ScCr₂Ge₂ (#139) | GGA-PBEsol | calculated band gap: 0.00 eV
Pb₄ZnS₅ (#79) | GGA-PBEsol (remark: doubtful) | static εr: 69.8
rock-salt HgO (Fm-3m), started as rocksalt | LDA | mean atomic volume: 13.8 Å3/atom; vs experiment: HgO (Imm2): volume = 16.13 Å³/atom (diffraction)
ICl₃ (#2), under 0.5 GPa | r2SCAN+D3(BJ) | hole conductivity effective mass (directional harmonic mean): 1.999 m_0
TaTi₃Se₆Te₂ (#187), constrained to the TaMo₃Se₆Te₂ lattice | rev-vdW-DF2 | mean nearest-neighbour (NN) spacing: 2.611 Å | ⟨d⟩ from the Ti site to its 6 NNs: 2.544 Å
V₇Co (#229) | HISS | mean atomic volume: 12.3 Å3/atom
SrCo₂Al₉ (#191) | r²SCAN | density: 3.586 g/cm³ | mean nearest-neighbour (NN) spacing: 2.498 Å | unit cell dimension a: 7.845 Å | c-axis length: 3.896 Å | ⟨d⟩ from the Co site to its 9 NNs: 2.437 Å; vs experiment: density = 3.49 g/cm³ (single crystal, measured density), a = 7.899, c = 3.916 Å (powder XRD)
C₆H₈B₂O₄ (#2) | r2SCAN+D4 (remark: doubtful) | hole conductivity effective mass (directional harmonic mean): 1.709 m_0